{"compound": "tetragonal RbCO", "space_group": "I4/mmm, tetragonal", "method": "PBEsol", "volume [Å³ per atom]": 18.1}
{"compound": "C8H16N2O8S2", "space_group": "P-1", "system": "at 4.5 GPa", "method": "HSE06+D3", "volume [Å³ per atom]": 7.9, "experiment": "C8H16N2O8S2 (P-1) at ambient pressure: volume = 9.32 Å³/atom (295 K, diffraction)"}
{"compound": "trigonal Al₆NP₄As", "space_group": "P3m1, trigonal", "method": "rSCAN", "volume [Å³ per atom]": 19.1}
{"compound": "tetragonal Ca₂TiO₄", "space_group": "I4/mmm, tetragonal", "method": "PBEsol", "remark": "doubtful: two programs disagree under PBEsol", "volume [Å³ per atom]": 12.3}
{"compound": "rhombohedral Fe₃Sn₂", "space_group": "R-3m, rhombohedral", "system": "-1.5% isotropic strain within the (0001) plane", "method": "PBEsol", "volume [Å³ per atom]": 15.1}
{"compound": "trigonal In₂Al₆P₅As₃", "space_group": "P3m1, trigonal", "method": "r²SCAN", "volume [Å³ per atom]": 22.6}
{"compound": "rhombohedral PbNiC₂O₆", "space_group": "R-3m, rhombohedral", "system": "at a pressure of 7.5 GPa", "method": "PBEsol", "volume [Å³ per atom]": 10.5}
{"compound": "cubic CoFe₇", "space_group": "Fm-3m, cubic", "method": "HSE06", "volume [Å³ per atom]": 12.6}